Calculated properties

| Crystal | Space group | System | Functional | Remark | Result | measured |
|---|---|---|---|---|---|---|
| GaSb | - | - | DFT-PBEsol | - | estimated Vickers hardness (empirical correlation) 4.659 GPa; polycrystalline longitudinal elastic wave velocity vl 4.078 km/s; transverse acoustic velocity vT in polycrystalline form 2.353 km/s; θD from elastic constants 254.6 K | Knoop hardness = 4.4 GPa, longitudinal speed of sound = 4.26 km/s (298 K), transverse speed of sound = 2.52 km/s, Debye temperature = 267 K |
| BiSbS3 | - | two-dimensional crystal | PBE0@PBE | - | computed band gap Eg 2.5 eV | - |
| CoPtNi6 | Fm-3m, no. 225 | - | WC | - | DOS within ~0.2 eV of EF 1.513 states/eV per atom; spin polarization near EF -77.83 %; largest local magnetic moment (spin contribution) 1.854 μB | - |
| Hf2Ti2VN5 | I4/mmm, no. 139 | - | DFT-PBEsol | - | DOS within ~0.2 eV of EF 0.481 states/eV per atom | - |
| GaSbSe2Te | R3m, no. 160 | - | PET-OMAD-S+D3(BJ) (machine-learned potential) | - | cell volume per atom 24 A^3/atom | - |
| CaCu5-type LaNi5 | P6/mmm | - | DFT-PBE | - | magnetic moment 0.2 μB/atom | - |
| MgCdZnO3 | P3m1, no. 156 | under biaxial strain of -3% in the (0001) plane, other dimensions fixed | HSE06@PBE | - | computed lowest direct bandgap 2.951 eV | - |
| Ag3Cu3GaSb | R3m, no. 160 | - | DFT-PBEsol | - | cell volume per atom 16 A^3/atom | - |
| ZrSiS | P4/nmm, no. 129 | - | DFT-r2SCAN | without LO-TO splitting | highest optical phonon frequency at Γ 344 cm-1 | highest zone-centre phonon = 347 cm⁻¹ (tetragonal PbFCl-type, single crystal, 300 K, Raman spectroscopy) |
| PdAu | Pm-3m, no. 221 | - | DFT-PBEsol | - | density 15.96 g/cm³; ⟨dNN⟩ 2.737 angstrom; cell parameter a 3.160 angstrom; average Au-site bond length (8 nearest neighbors) 2.737 angstrom | - |
| TeI | - | two-dimensional crystal, +0.75% equibiaxial in-plane strain | HSE06@PBE | - | electron affinity χ 4.3 eV | - |
| LuTaO4 | Cmmm, no. 65 | lattice parameters set to ScTaO4 values | DFT-r2SCAN | - | computed band gap Eg 3.3 eV | - |
| IrPd3GeSi3 | Pm, no. 6 | - | SevenNet-0 (machine-learned potential) | - | G_Hill 24.04 GPa; aggregate Young's modulus Y (VRH) 67.41 GPa; νH 0.402; polycrystalline longitudinal elastic wave velocity vl 4.016 km/s; transverse acoustic velocity vT in polycrystalline form 1.624 km/s; θD from elastic constants 220.9 K | - |
| Ni4SiGe3 | Pm | +3% biaxial strain in the (100) plane | PET-OMat-S (machine-learned potential) | - | cell volume per atom 14 A^3/atom | - |
| GaAlNP | P3m1, no. 156 | uniaxial strain ε = -2% along [11-20] | DFT-PBEsol | - | ⟨ε⊥⟩ 0.582 % | - |
| RuCoSi4 | R-3m | at 4.5 GPa | MACE-MPA-0 (machine-learned potential) | - | cell volume per atom 14 A^3/atom | - |
| ordered In0.5Ga0.5P0.5As0.5 | R3m, no. 160 | - | revPBE | doubtful: it includes the strain energy of another functional's geometry | ΔHf -0.2 eV per atom | - |
| cubic SrTiO3 | Pm-3m | - | DFT-r2SCAN | - | electron effective mass m* 0.60 m₀ | electron mass = 1.8 mₑ (roughly, a density-of-states mass, at light doping, below 9 K, from the electronic specific heat, on Nb-doped single crystals) |
| AgPd | P3m1, no. 156 | - | DFT-PBE | - | DOS within ~0.2 eV of EF 0.744 states/eV per atom; mean Fermi speed 4.252 10⁵ m/s | - |
| GeBiSbSe4 | - | sheet | WC | doubtful | VBM depth below vacuum 5.0 eV | - |
| TiCoCuAl | P4mm, no. 99 | - | PET-OMat-S (machine-learned potential) | without LO-TO splitting | highest optical phonon frequency at Γ 309 cm-1 | - |
| CoNi3Ge2Si2 | Pm, no. 6 | +1.6% (010) biaxial strain | DFT-r2SCAN | - | DOS within ~0.2 eV of EF 0.297 states/eV per atom | - |
| pretulite (ScPO4) | - | uniaxial strain ε = +0.75% along [110] | DFT-PBEsol | - | lowest zone-center optical phonon frequency (negative if imaginary) 121.0 cm-1; direction-averaged optical dielectric constant 3.837; static refractive index n(0) averaged over directions 1.959 | - |
| L10 NiFe | - | +5.4% shear deformation between [110] and [001] | CHGNet 0.3.0 (machine-learned potential) | - | E_strain 6.084 meV/atom; σ_shear 3.388 GPa | - |